First-principles data

When holes in Sr2YNbO6 in P21/c is calculated with r2SCAN + SOC (remark: The holes are so heavy that they may hop rather than move in bands, which the calculation assumes), the Seebeck coefficient at 300 K (doping 1e+18 per cm³) is 801 μV/K, the Seebeck coefficient at 300 K (doping 1e+19 per cm³) is 603 μV/K, the Seebeck coefficient at 300 K (doping 1e+20 per cm³) is 405 μV/K and the Seebeck coefficient at 300 K (doping 1e+21 per cm³) is 207 μV/K. When Pr(HF)(BF4)2F in P2_1/m is calculated with DFT (r2SCAN), the highest polar longitudinal frequency is 3342 cm-1. When cubic TiS2 in Fd-3m is calculated with r2SCAN + SOC (remark: The undoped crystal's own electrons and holes change the coefficient by 10 μV/K or more up to 10¹⁹ per cm³ at 300 K, up to 10²⁰ at 600 K and up to 10²⁰ at 900 K, and the second set's often at heavier doping and lower temperature too. Those values, of which some even have their sign reversed, hang on the gap, and on giving electrons and holes the same relaxation time. r2SCAN usually makes a gap too narrow. HSE06 gives these bands a gap of 0.23 eV), the undoped conductivity over relaxation time (300 K) is 2.0 ×10¹⁸ per Ω m s, the undoped conductivity over relaxation time (600 K) is 4.9 ×10¹⁸ per Ω m s and the undoped conductivity over relaxation time (900 K) is 8.9 ×10¹⁸ per Ω m s. When HfMo2O8 in P-3m1 is calculated with r2SCAN+rVV10 and r2SCAN, the electron Frohlich coupling is 2.71, the electron polaron binding is 188 meV, the electron polaron mass is 2.1 m_e, the hole Frohlich coupling is 4.84, the hole polaron binding is 351 meV and the mean longitudinal polar phonon is 68 meV. When RbCaFe4As4 in P4/mmm is calculated with DFT (r2SCAN) (remark: has imaginary modes), the most imaginary phonon frequency is -53 cm-1 and the highest phonon frequency is 282 cm-1. We ran DFT (r2SCAN) on SrZn2WN4 in I-42m (at T = 300 K) and found that its lattice thermal conductivity within one 100 nm grain (a) is 5.3 W/(m K), its lattice thermal conductivity within one 100 nm grain (b) is 5.3 W/(m K) and its lattice thermal conductivity within one 100 nm grain (c) is 3.4 W/(m K). When InAsS in P2_1/m (at T = 300 K) is calculated with r2SCAN+rVV10, the frequency below which heat is carried in 100 nm grains (50%) is 76 cm-1 and the frequency below which heat is carried in 100 nm grains (90%) is 190 cm-1. In experiments on NiSi3P4 (I-42m), the thermal conductivity is 10 W/(m K) (polycrystal, 300 K, PPMS thermal transport option). When NiSi3P4 in I-42m (at T = 300 K) is calculated with DFT (r2SCAN), the lattice thermal conductivity is 46 W/(m K), the isotopically pure lattice thermal conductivity is 48 W/(m K), the lattice thermal conductivity in 100 nm grains is 16 W/(m K), the lattice thermal diffusivity is 24 mm²/s, the isochoric heat capacity is 1.93 MJ/(m³ K) and the heat capacity weighted anharmonic linewidth percent of frequency is 0.40. We ran r2SCAN + SOC on Tl2CdSnTe4 in I-42m (remark: The undoped crystal's own electrons and holes change the coefficient by 10 μV/K or more up to 10¹⁸ per cm³ at 600 K and up to 10¹⁹ at 900 K, and the second set's often at heavier doping and lower temperature too. Those values, of which some even have their sign reversed, hang on the gap, and on giving electrons and holes the same relaxation time. r2SCAN usually makes a gap too narrow. HSE06 gives these bands a gap of 0.68 eV) and found that its undoped Seebeck coefficient (a, 300 K) is -146 μV/K, its undoped Seebeck coefficient (a, 600 K) is -86 μV/K, its undoped Seebeck coefficient (a, 900 K) is -74 μV/K, its undoped Seebeck coefficient (c, 300 K) is -801 μV/K, its undoped Seebeck coefficient (c, 600 K) is -442 μV/K and its undoped Seebeck coefficient (c, 900 K) is -296 μV/K. When Sr5(AsO4)3Cl in P63/m is calculated with DFT (r2SCAN), the rms displacement along one axis at 298 K (Sr) is 0.095 Å, the rms displacement along one axis at 298 K (As) is 0.079 Å, the rms displacement along one axis at 298 K (O) is 0.123 Å and the rms displacement along one axis at 298 K (Cl) is 0.131 Å. When free holes in BaAu2SiS4 in I222 is calculated with r2SCAN + SOC, the Seebeck coefficient at 900 K (doping 1e+18 per cm³) is 562 μV/K, the Seebeck coefficient at 900 K (doping 1e+19 per cm³) is 366 μV/K, the Seebeck coefficient at 900 K (doping 1e+20 per cm³) is 179 μV/K and the Seebeck coefficient at 900 K (doping 1e+21 per cm³) is 51 μV/K. When n-type carriers in Ca3AlN3 in P2_1/c is calculated with r2SCAN + SOC, the Seebeck coefficient at 600 K (doping 1e+18 per cm³) is -620 μV/K, the Seebeck coefficient at 600 K (doping 1e+19 per cm³) is -426 μV/K, the Seebeck coefficient at 600 K (doping 1e+20 per cm³) is -262 μV/K and the Seebeck coefficient at 600 K (doping 1e+21 per cm³) is -138 μV/K. When n-type carriers in Al2BiAs in I-42d is calculated with r2SCAN + SOC (remark: The undoped crystal's own electrons and holes change the coefficient by 10 μV/K or more up to 10¹⁸ per cm³ at 900 K, and the second set's often at heavier doping and lower temperature too. Those values hang on the gap, and on giving electrons and holes the same relaxation time. r2SCAN usually makes a gap too narrow. HSE06 gives these bands a gap of 1.08 eV), the highest power factor over relaxation time (with a coefficient of at least 100 microvolt per K, 300 K) is 9.1 ×10¹⁰ W/(m K² s) and the highest power factor over relaxation time (with a coefficient of at least 100 microvolt per K, 600 K) is 31 ×10¹⁰ W/(m K² s). We ran HSE06 + SOC on n-type carriers in Rb5InPb8 in R-3m and found that its highest power factor over relaxation time (300 K) is 22 ×10¹⁰ W/(m K² s), its highest power factor over relaxation time (600 K) is 38 ×10¹⁰ W/(m K² s) and its highest power factor over relaxation time (900 K) is 44 ×10¹⁰ W/(m K² s). When Y2BiFeO7 in Imma is calculated with r2SCAN+U, the nearest neighbours (Fe–O) is 2.00 Å, the nearest neighbours (Bi–O) is 2.07 Å and the nearest neighbours (Y–O) is 2.24 Å. We ran HSE06 + SOC on n-type carriers in half-Heusler TiCoSb and found that its Seebeck coefficient at 900 K (doping 1e+18 per cm³) is -761 μV/K, its Seebeck coefficient at 900 K (doping 1e+19 per cm³) is -583 μV/K, its Seebeck coefficient at 900 K (doping 1e+20 per cm³) is -386 μV/K and its Seebeck coefficient at 900 K (doping 1e+21 per cm³) is -196 μV/K.